C2LiMgNaO6 [R3]
functional: GGA-PBE
relative permittivity ε_r (electronic contribution, averaged over directions): 2.477
long-wavelength refractive index n_∞ averaged over polarisation directions: 1.574
signed birefringence (n_ε − n_ω): -0.166

ZrGeO4 [Cmmm]
functional: DFT-LDA
relative permittivity ε_r (electronic contribution, averaged over directions): 4.872
long-wavelength refractive index n_∞ averaged over polarisation directions: 2.207

rock-salt strontium sulfide [Fm-3m]
functional: r²SCAN
relative permittivity ε_r (electronic contribution, averaged over directions): 4.272
long-wavelength refractive index n_∞ averaged over polarisation directions: 2.067
signed birefringence (n_ε − n_ω): 0.000
measured: electronic permittivity = 4.36 (rock-salt), refractive index = 2.107 (at 589 nm, 298 K)

Br3I3Mg2Rb2 [P-6m2]
functional: GGA-PBEsol
relative permittivity ε_r (electronic contribution, averaged over directions): 3.361
long-wavelength refractive index n_∞ averaged over polarisation directions: 1.833
signed birefringence (n_ε − n_ω): 0.000

zinc-blende scandium nitride [F-43m]
functional: GGA-PBEsol
relative permittivity ε_r (electronic contribution, averaged over directions): 6.690
long-wavelength refractive index n_∞ averaged over polarisation directions: 2.586
signed birefringence (n_ε − n_ω): 0.000
measured: ScN (Fm-3m): electronic permittivity = 8.3 (film, spectroscopic ellipsometry), refractive index = 2.46

Br5Ca2ClCs2 [I4/mmm]
functional: GGA-PBE
relative permittivity ε_r (electronic contribution, averaged over directions): 2.933
long-wavelength refractive index n_∞ averaged over polarisation directions: 1.713
signed birefringence (n_ε − n_ω): -0.011

GeMg2O8SiZn2 [Imm2]
functional: GGA-PBE
relative permittivity ε_r (electronic contribution, averaged over directions): 3.743
long-wavelength refractive index n_∞ averaged over polarisation directions: 1.935

CdMg2S3Se3Zn3 [P31m]
functional: GGA-PBE
relative permittivity ε_r (electronic contribution, averaged over directions): 5.782

GeMg2O6Ti [R3]
functional: GGA-PBEsol
relative permittivity ε_r (electronic contribution, averaged over directions): 4.521

Al2AsP [R3m]
functional: DFT-LDA
relative permittivity ε_r (electronic contribution, averaged over directions): 8.939

C2SiZr [P63mc]
functional: GGA-PBEsol
remark: doubtful
relative permittivity ε_r (electronic contribution, averaged over directions): 14.56
long-wavelength refractive index n_∞ averaged over polarisation directions: 3.816

GeMg2O4Sn [Pm]
functional: GGA-PBE
relative permittivity ε_r (electronic contribution, averaged over directions): 4.796
long-wavelength refractive index n_∞ averaged over polarisation directions: 2.190

AlGaN4ScY [Cm]
functional: GGA-PBEsol
relative permittivity ε_r (electronic contribution, averaged over directions): 8.646
long-wavelength refractive index n_∞ averaged over polarisation directions: 2.940

BiBr6Sb [C2]
functional: PBE+D3(BJ)
relative permittivity ε_r (electronic contribution, averaged over directions): 5.038
long-wavelength refractive index n_∞ averaged over polarisation directions: 2.245

Hf2O8SnZr [Pmmm]
functional: GGA-PBEsol
relative permittivity ε_r (electronic contribution, averaged over directions): 4.729
long-wavelength refractive index n_∞ averaged over polarisation directions: 2.175

Hf2O8TiZr [P-42m]
functional: GGA-PBE
relative permittivity ε_r (electronic contribution, averaged over directions): 5.577
long-wavelength refractive index n_∞ averaged over polarisation directions: 2.362
signed birefringence (n_ε − n_ω): 0.000

AgCsF6GaK [F-43m]
functional: GGA-PBE
relative permittivity ε_r (electronic contribution, averaged over directions): 2.458
long-wavelength refractive index n_∞ averaged over polarisation directions: 1.568
signed birefringence (n_ε − n_ω): 0.000

CuHgI4Li [P222]
functional: GGA-PBE
remark: doubtful
relative permittivity ε_r (electronic contribution, averaged over directions): 5.763
long-wavelength refractive index n_∞ averaged over polarisation directions: 2.401

m-lithium zirconate
functional: GGA-PBEsol
relative permittivity ε_r (electronic contribution, averaged over directions): 4.214
long-wavelength refractive index n_∞ averaged over polarisation directions: 2.053

Al3Ga2InP6 [Cm]
functional: GGA-PBEsol
relative permittivity ε_r (electronic contribution, averaged over directions): 9.514
long-wavelength refractive index n_∞ averaged over polarisation directions: 3.084

Ba2S3Se [P1]
functional: GGA-PBE
relative permittivity ε_r (electronic contribution, averaged over directions): 5.678
long-wavelength refractive index n_∞ averaged over polarisation directions: 2.383

Mo2WS6 [Cm]
functional: PBE+D3(BJ)
remark: doubtful
relative permittivity ε_r (electronic contribution, averaged over directions): 12.63
long-wavelength refractive index n_∞ averaged over polarisation directions: 3.554

Ca2MgO8P2 [R-3m]
functional: GGA-PBEsol
relative permittivity ε_r (electronic contribution, averaged over directions): 3.233
long-wavelength refractive index n_∞ averaged over polarisation directions: 1.798
signed birefringence (n_ε − n_ω): 0.042

AlBNP [I212121]
functional: GGA-PBE
relative permittivity ε_r (electronic contribution, averaged over directions): 10.93
long-wavelength refractive index n_∞ averaged over polarisation directions: 3.305